DFT results

According to HSE, CaFeF₅ (space group C2/c) has a theoretical bandgap of 4.98 eV.
At the HSE level, BaCaZn₂Si₂ (space group P3̄m1) shows a theoretical bandgap of 0.00 eV.
According to HSE, AgCrTe₂ (space group R3m) has a theoretical bandgap of 0.47 eV.
In experiments on PdSe2 (layered pentagonal, Pbca), the band gap is 0.5 eV (optical transmission and reflection). According to HSE, PdSe2 (space group C2/m) has a theoretical bandgap of 0.00 eV.
At the HSE level, BaBe8As6 (space group R-3) shows a theoretical bandgap of 0.86 eV.
At the HSE level, lautarite (calcium iodate) shows a theoretical bandgap of 5.10 eV.
At the HSE level, C₆H₁₄CuN₄O₁₂ (space group P1̄) shows a theoretical bandgap of 4.28 eV.
According to HSE, NaNi(CO₃)(SO₄) (space group P2₁) has a theoretical bandgap of 2.20 eV.
According to r²SCAN, α-indium iodate has a theoretical bandgap of 4.07 eV.
At the HSE level, La2Y2S3 (space group C2/m) shows a theoretical bandgap of 0.00 eV.
At the r²SCAN level, ScMg₂Zn₉ (space group R3̄m) shows a theoretical bandgap of 0.00 eV.
According to HSE, NaAgPb2Cl6 (space group R3) has a theoretical bandgap of 4.67 eV.
According to HSE, Ba₂MnNbO₆ (space group C2/c) has a theoretical bandgap of 2.68 eV.
According to r²SCAN, Ni₂BiTe (space group P6̄m2) has a theoretical bandgap of 0.00 eV.
According to HSE, Li2La3CmSb2O12 (space group P1) has a theoretical bandgap of 5.67 eV.
At the HSE level, KFeCl₂F (space group P4/mmm) shows a theoretical bandgap of 4.11 eV.